Computed values

formula  space group  system  observed  functional  remark  result
Si at +0.6% strain with dopant density N_Bi = 5 × 10¹⁶ cm⁻³  -  -  -  VASP (r²SCAN)  the next with an even envelope  energy separation to the next level 8.19 meV
SrRhGe  Pnma  (101) surface  -  r²SCAN  -  electron work function 2.1 eV
KZnSb (potassium zinc antimonide)  No. 194  -  -  r²SCAN+rVV10  -  density ρ 4.12 g/cm3; energy relative to the most stable decomposition products -99 meV/atom; atomization energy per atom 2.30 eV per atom
defect chalcopyrite ZnIn2Se4  -  -  smallest direct gap 1.82 eV (thiogallate, 300 K, optical)  HSE06  -  computed min. direct gap 1.94 eV
LiGaI2  I41/amd  -  -  HSE06  -  computed min. direct gap 2.34 eV
intermetallic MnCoAl4  No. 22  -  -  r²SCAN  -  volume 13 Å³ per atom
Pb2OS  No. 129  (0 0 1) surface plane  -  HSE06, with the vacuum from r²SCAN+rVV10  -  ionisation energy calculated with HSE06 4.68 eV; EA (HSE06, most stable surface) 2.66 eV
InAsO4  No. 63  -  -  r²SCAN+rVV10  -  hole effective mass in the heaviest direction 5.04 m0; vertical energy spacing from the valence band edge to the next band below 0.47 eV; minimum energy separation to the next conduction band for states near the CBM 3.12 eV; minimum splitting between the top two valence bands near the VBM 0.25 eV
Li2RhIr  P-3m1  -  -  r²SCAN  the magnetic order is undecided  maximum on-site magnetic moment 0.35 μB; saturation magnetization 0.06 T; abs((N_↑ − N_↓)/(N_↑ + N_↓)) at EF 13 %; energetic preference for ferromagnetism over the lowest-lying alternative ordering 0.0 meV per magnetic atom
diamond (C), doped with 10^17.3 cm⁻³ B, grown at 850 °C  -  -  -  VASP (PBEsol with hybrid band edges)  in holes, at the solubility limit  log10 of the doping limit per cubic centimeter 15.05
(CH3)2BSCH3 (T = 150 °C)  -  -  -  B3LYP-D3(BJ) saddle energies with OrbMol vibrations in transition-state theory and a hole-coating simulation  -  log10 of the saturation exposure for the hole, in Pa·s 7.74
Rb2Zn3O4 (rubidium zinc oxide)  No. 45  (1 1 0) surface plane  -  r²SCAN+rVV10  -  ionization potential 2.7 eV
Cd-doped InSe (10^17.5 cm⁻³) grown at 650 °C with an anion share of 1  -  -  -  VASP (PBEsol)  -  log₁₀ of the hole density in cm⁻³ 14.40; thermal ionisation energy of the acceptor 0.0251 eV; supersaturation (μ − μ_sat) -0.0763 eV
ZnO, doped with 10^18 cm⁻³ Na, grown at 800 °C with anion share 0.9 and 10^−2 bar of hydrogen  -  -  -  Ours   (r²SCAN)  hydrogen from H2 or its compound with the anion, whichever gives it the lower chemical potential  Fermi level at 300 K 0.177 eV; thermal ionisation energy of the acceptor 0.234 eV; log10 dopant solubility [cm^-3] 19.95; supersaturation (μ − μ_sat) -0.728 eV
calcium ferrite-type NaScTiO4  -  -  -  r²SCAN  -  density ρ 3.84 g/cm3; energy relative to the most stable decomposition products 25 meV/atom; atomization energy per atom 6.25 eV per atom
intermetallic LaAu  No. 63  -  -  r²SCAN  -  enthalpy of formation -0.9 eV per atom
Ba2CuO2I  No. 12  -  Ba2CuO2I (P21/m): volume 28.10 Å³/atom (diffraction)  PBE  -  volume 31 Å³ per atom
LiAlF4 (lithium aluminum fluoride)  No. 14  -  -  PET-OMat, on slabs that it relaxed and DFT didn't  -  weighted surface energy of the Wulff shape (slabs relaxed by MLIP only) 0.52 J/m2; percentage of total facet area on the dominant form of the equilibrium habit, from slabs relaxed by a machine-learned force field (MLFF) alone 34 %; Wulff shape flatness (slabs relaxed with an MLIP only) 1.07; elongation ratio of the Wulff construction (ML-potential-relaxed slabs, no DFT relaxation) 1.28; ECS sphericity from surface slabs optimised with an ML potential alone 0.93
YHSe  R-3m  no spin  -  r²SCAN+rVV10  -  enthalpy of formation -1.3 eV per atom
intermetallic Ba2PdPt  No. 225  -  -  PBE  -  net magnetic moment μ 0.0 Bohr magnetons per atom
TbNi2GeP  I4mm  -  -  r²SCAN  -  density ρ 8.47 g/cm3; energy relative to the most stable decomposition products -8 meV/atom; N(EF) 0.42 per eV per atom
InP: the InP(110) surface with 2 O, 1 Si and 2 H added, structure 4fdb9b  -  -  -  r²SCAN  -  ΔE vs. initial structure -0.91 eV
BaNiGe2 (barium nickel germanide)  No. 63  (0 1 0) surface plane, no spin  -  r²SCAN  -  electron work function 3.1 eV
LiAsO3  No. 15  -  volume 11.80 Å³/atom (diffraction)  r²SCAN+rVV10  -  volume 11 Å³ per atom
Nb-doped WSe2 (10^20.7 cm⁻³) grown at 1100 °C with an anion share of 0.7  -  -  -  VASP (PBEsol)  -  log₁₀ of the hole density in cm⁻³ 20.70; log10 dopant solubility [cm^-3] 21.23; supersaturation (μ − μ_sat) -0.383 eV
L11 PtCu  R-3m  (01-12) surface  -  RPBE  -  DFT-RPBE adsorption energy E_ads of C 2.57 eV
Zn-doped GaAs (10^19.5 cm⁻³) grown at 550 °C with an anion share of 0.3  -  -  -  Ours   (r²SCAN)  -  log₁₀ of the hole density in cm⁻³ 19.50; thermal ionisation energy of the acceptor 0.0222 eV; supersaturation (μ − μ_sat) -0.181 eV
OV⁰ defect with three cap-site Sn atoms in cubic SiC strained by (+0.8%, +0.8%, 0%)  -  -  -  Ours   (r²SCAN)  -  E_ZPL 1.210 eV; Stark difference dipole along z -1.21 D
cubic RbMgH3  -  -  -  r²SCAN, of the electrons alone  -  refraction index 1.855; birefringence 0.000
Si: the Si(001) surface with 1 C, 1 Si, 1 Sn and 2 H added, structure cb857a  -  -  -  Ours   (PBEsol)  -  ΔE vs. initial structure -0.39 eV
BaSnS3 (barium tin sulfide)  No. 62  H interstitial (H_i)  -  the study of a defect (r²SCAN+rVV10, against HSE06's band edges, with one trapped carrier's self-interaction removed)  -  defect formation energy at mid-gap under the most favorable growth conditions 0.64 eV
Ni Σ5(310) GB with both B and Hf  -  -  -  Ours   (PBE)  -  EGB -1.06 J/m2; E_seg -1.43 eV per solute; embrittling potency of the solute -0.654 eV per solute